{"compound": "Al2PSb", "space_group": "R3m, No. 160", "system": "-1.5% biaxial strain in the (10-10) plane", "method": "GGA-PBEsol", "softest optical mode frequency at q = 0 (negative if unstable) [cm-1]": 63.01}
{"compound": "PtRhNiAl3", "space_group": "P3m1, No. 156", "method": "vdW-DF-C09", "formation enthalpy [eV/atom]": -0.84}
{"compound": "FeNi3", "space_group": "Cmmm, No. 65", "method": "PW91", "magnetization M [μ_B/atom]": 1.17, "measured": "FeNi3 (Cu3Au type, Pm-3m): saturation moment per atom = 1.2 μB (0 K, ordered state)"}
{"compound": "InAlAsBi", "space_group": "Pmm2, No. 25", "system": "-1% biaxial strain in the (100) plane", "method": "PBEsol+D3", "volume [Å3/atom]": 29.3}
{"compound": "Fe2CO", "space_group": "R-3m, No. 166", "method": "PET-OMat-S (machine-learned potential)", "C44 [GPa]": 10.89, "polycrystalline Poisson's ratio ν (Hill average)": 0.420, "polycrystalline longitudinal sound velocity [km/s]": 4.756, "shear sound speed (polycrystalline) [km/s]": 1.766, "ΘD (elastic) [K]": 274.5}
{"compound": "Ni4ZnO5", "space_group": "Immm, No. 71", "system": "+2% biaxial strain in the (001) plane", "method": "SevenNet-0 (machine-learned potential)", "ΔE vs. the undeformed cell [meV atom⁻¹]": 6.509, "average in-plane stress (tensile positive) [GPa]": 5.486}
{"compound": "HfLu", "space_group": "P-6m2, No. 187", "method": "MACE-MPA-0 (machine-learned potential)", "volume [Å3/atom]": 25.2}
{"compound": "GeSnO2", "space_group": "P4/nmm, No. 129", "method": "HSE06@PBE", "calculated minimum vertical band gap [eV]": 1.478}
{"compound": "ZrGeO4", "space_group": "I-4m2", "method": "GW (G₀W₀@PBE)", "calculated band-gap energy [eV]": 4.83}
{"compound": "TaNbO4", "space_group": "Cmmm", "system": "at 5 GPa", "method": "GGA-PBEsol", "volume [Å3/atom]": 11.5}
{"compound": "YBaPI2", "space_group": "P-6m2, No. 187", "system": "at 6 GPa", "method": "r2SCAN+rVV10", "hole effective mass (harmonic mean over directions) [m_0]": 0.231}
{"compound": "Sc4In3N7", "space_group": "C2/m, No. 12", "system": "+1% uniaxial strain along [010]", "method": "GGA-PBE", "softest optical mode frequency at q = 0 (negative if unstable) [cm-1]": 128.9, "⟨ε∞⟩": 9.632, "orientationally averaged refractive index in the long-wavelength limit": 3.103}
{"compound": "Au4InBi", "space_group": "R3, No. 146", "system": "-4.5% biaxial strain in the (0001) plane", "method": "GGA-PBEsol", "unit-cell edge length a [Å]": 5.311, "c [Å]": 14.43, "mass per unit volume [g cm⁻³]": 15.71, "average nearest-neighbour interatomic distance [Å]": 2.821, "strain perpendicular to the (0001) plane [%]": 5.593}
{"compound": "Sn3N4", "space_group": "I-43d, No. 220", "system": "at 15 GPa", "method": "r²SCAN", "hole effective mass (harmonic mean over directions) [m_0]": 0.808}
{"compound": "Pd3CuSn2", "space_group": "Immm", "method": "GGA-PBE", "softest optical mode frequency at q = 0 (negative if unstable) [cm-1]": 58.03}
{"compound": "SrCaRu2O6", "space_group": "I-42m, No. 121", "system": "at 12 GPa", "method": "GGA-PBEsol", "magnetization M [μ_B/atom]": 0.25}
{"compound": "CdSn2Zn3O6", "space_group": "Pmm2, No. 25", "system": "at 6 GPa", "method": "HSE", "calculated band-gap energy [eV]": 0.00}
{"compound": "W3MoS7Te", "system": "sheet, +1.2% biaxial strain in its plane", "method": "r²SCAN", "remark": "doubtful", "valence band maximum below the vacuum level [eV]": 5.35}
{"compound": "Rb3CuO2", "space_group": "R-3c, No. 167", "method": "PET-OMAD-S (machine-learned potential)", "volume [Å3/atom]": 22.8, "measured": "Rb3CuO2 (P21/c): volume = 23.79 Å³/atom (diffraction)"}
{"compound": "Cd2SeSO8", "space_group": "Amm2, No. 38", "method": "PBE+D3(BJ)", "volume [Å3/atom]": 14.0}
{"compound": "NaLi7O4", "space_group": "Cm, No. 8", "system": "+1% biaxial strain in the (010) plane, other dimensions held", "method": "GGA-PBE", "remark": "doubtful", "hole effective mass (harmonic mean over directions) [m_0]": 2.422}
{"compound": "V2MnCoAs2", "space_group": "R3m, No. 160", "method": "GGA-PBE", "unit-cell edge length a [Å]": 3.920, "c [Å]": 19.02, "mass per unit volume [g cm⁻³]": 7.196, "average nearest-neighbour interatomic distance [Å]": 2.359, "shortest bond length from Mn to its first coordination sphere [Å]": 2.294, "longest Mn bond length in the first coordination shell [Å]": 2.406}
{"compound": "LuCuNCl", "space_group": "P3m1, No. 156", "method": "GGA-PBE", "remark": "doubtful: it includes the strain energy of another functional's geometry", "formation enthalpy [eV/atom]": -0.99}
{"compound": "CsCl-type LiHg", "space_group": "Pm-3m", "system": "on the lattice of LiIn", "method": "GGA-PBE", "density of electronic states g(E) within roughly 0.2 eV on either side of the Fermi level [states/eV per atom]": 0.333, "mean carrier speed at the Fermi energy [10⁵ m/s]": 11.14}